Q: What does r2SCAN+rVV10 give for GaAl3P4 (space group Cm)?
A: The cell volume per atom is 20.4 Å³/atom.

Q: What does r2SCAN give for GaVO4 (space group P-1)?
A: The cell volume per atom is 9.8 Å³/atom.

Q: What does r2SCAN give for Al4B4MoW3 (space group Amm2)?
A: The cell volume per atom is 11.5 Å³/atom.

Task: estimate the r2SCAN result for MoON (space group Pmn21).
Answer: cell volume per atom 11.3 Å³/atom

Q: What does PBEsol give for Al2N2Ti3V (space group P3m1)?
A: The cell volume per atom is 12.5 Å³/atom.

Q: What does r2SCAN give for AsGa2Ge2 (space group I4_1/amd)?
A: The cell volume per atom is 22.9 Å³/atom.

Task: estimate the r2SCAN+rVV10 result for InTe4Tl3 (space group I-42m).
Answer: cell volume per atom 32.9 Å³/atom

Task: estimate the r2SCAN result for InKSb4 (space group Fdd2).
Answer: cell volume per atom 34.7 Å³/atom

Q: What does HSE06 give for KCd3InTe5 (space group P213)?
A: The cell volume per atom is 42.4 Å³/atom.

Q: What does r2SCAN give for Ba4BiZr2SbO12 (space group R3)?
A: The cell volume per atom is 15.3 Å³/atom.

Task: estimate the r2SCAN result for AsFe17Ga6Sc6 (space group Fm-3m).
Answer: cell volume per atom 14.7 Å³/atom

Q: What does r2SCAN give for ilmenite NaO3Sb (space group R-3)?
A: The cell volume per atom is 12.9 Å³/atom.
When it is measured, the volume is 12.92 Å³/atom (diffraction).

Q: What does r2SCAN give for SeSiTi (space group P4/nmm) (no spin)?
A: The cell volume per atom is 17.5 Å³/atom.

Q: What does r2SCAN give for B4MgNa (space group P6/mmm)?
A: The cell volume per atom is 10.5 Å³/atom.

Task: estimate the r2SCAN result for Na3TlF6 (space group Pna21).
Answer: cell volume per atom 13.5 Å³/atom

Q: What does r2SCANh give for AgBr5Hg4 (space group Imm2)?
A: The cell volume per atom is 30.1 Å³/atom.